At the B1WC level, C16H14IN3S2 (P1, no. 1) (at 4.5 GPa) shows a theoretical smallest valence-to-conduction band gap at the same k-point of 3.523 eV.
According to GLLB-SC, Sr2HfO4 (I4/mmm, no. 139) (at 15 GPa) has a theoretical smallest valence-to-conduction band gap at the same k-point of 6.784 eV.
At the SCAN+rVV10 level, Cu2CoO3 (Pmmn) shows a DOS near EF (about ±0.4 eV) of 0.433 states/eV per atom, a spin polarisation of the electronic states near the Fermi level of 3.81 % and a maximum local spin moment of 2.653 μB.
At the HSE level, Pb2HgSSe2 (Cmc2_1, no. 36) shows an electron effective mass of 0.25 mₑ.
According to GGA-PBEsol, CaHF (P4_222, no. 93) has a median of the energy distribution of optical transitions of 8.259 eV and a relative energy E_rel (reference: F-43m ordering) of -8.131 meV atom⁻¹.
According to r2SCAN+rVV10, VMoCo8 (P4/m, no. 83) (remark: doubtful) has a net magnetic moment μ of 1.18 Bohr magnetons per atom.
According to MACE-MPA-0 (machine-learned potential), ReCu2Zn (P4/mmm, no. 123) has a B0 of 189 GPa.
At the HSE level, BaAg2GaSe4 (I-42m) shows a wavenumber of the lowest-lying optical phonon at the Brillouin zone centre (negative if imaginary) of 20.43 cm⁻¹.
At the PET-OMat-S (machine-learned potential) level, Cr4IrRhSi2 (P-4m2) shows a wavenumber of the lowest-lying optical phonon at the Brillouin zone centre (negative if imaginary) of 101.2 cm⁻¹.
According to HSE, Pb3CdTe4 (R-3m, no. 166) (+2.4% (0001) biaxial strain) has an electron effective mass of 0.15 mₑ.
At the HSE level, Co6PtGe4 (P3m1) (+3% biaxial strain in the (0001) plane, other dimensions held) shows a theoretical band-gap energy of 0.00 eV.
According to r²SCAN, Mn2S3 (R-3c) (-1.5% biaxial strain in the (0001) plane, other dimensions held) has a net magnetic moment μ of 0.00 Bohr magnetons per atom.
According to r²SCAN, TiRuNiSi3 (R3m, no. 160) (in the unit cell of WRuNiSi3) has a DOS near EF (about ±0.2 eV) of 0.452 states/eV per atom.
According to r²SCAN, Ta2Ge (I4/mcm) has an enthalpy of formation of -0.33 eV per atom.
At the GGA-PBEsol level, Nb4IrRhAl6 (P-3m1, no. 164) shows a cell volume per atom of 15.3 Å3/atom.
At the HSE level, Ti3Ir (Immm, no. 71) shows an enthalpy of formation of -0.64 eV per atom.
According to r²SCAN, TiTe3Se (Ama2, no. 40) (in the unit cell of HfTe3Se) has a B0 of 22 GPa.
At the HSE12s level, Pd5Cu4 (I4/mmm, no. 139) (+2% (100) biaxial strain) shows a DOS near EF (about ±0.2 eV) of 0.301 states/eV per atom, a ΔE vs. the undeformed cell of 7.391 meV atom⁻¹ and a mean biaxial stress (tension positive) of 4.194 GPa.
According to HSE, HgTe (P3221) (-2.4% uniaxial strain along [0001]) has a theoretical smallest valence-to-conduction band gap at the same k-point of 1.345 eV, a median of the energy distribution of optical transitions of 3.655 eV, a ΔE vs. the undeformed cell of 1.644 meV atom⁻¹ and an applied uniaxial stress (σ > 0 for tension) of -0.650 GPa. When unstrained HgTe (F-43m) is measured, the band gap is 0 eV (a semimetal, at an unstated temperature).
According to GGA-PBEsol, BaLaBiZrO6 (R3) has a lowest photon energy hν with α ≥ 10 μm⁻¹ of 3.736 eV, an optical reflectance for 589 nm light of 17.12 %, an index of refraction at 589 nm of 2.412, an extinction coefficient at 589 nm of 0.000, an index of refraction at 193 nm of 2.082 and an extinction coefficient at 193 nm of 1.636.
According to HSE06+D3(BJ), C8H5ClN4 (P-1, no. 2) (remark: doubtful: it includes the strain energy of another functional's geometry) has an enthalpy of formation of 0.02 eV per atom.
At the HISS level, C20H14N2O2 (P-1, no. 2) shows a theoretical band-gap energy of 2.85 eV.
At the SG4 level, As2Sb2Se3Te3 (Pm, no. 6) shows an enthalpy of formation of 0.01 eV per atom.
According to GGA-PBEsol, Mo4Co2NiRu (Pmm2, no. 25) has a Debye temperature ΘD from the average sound velocity of 442.1 K.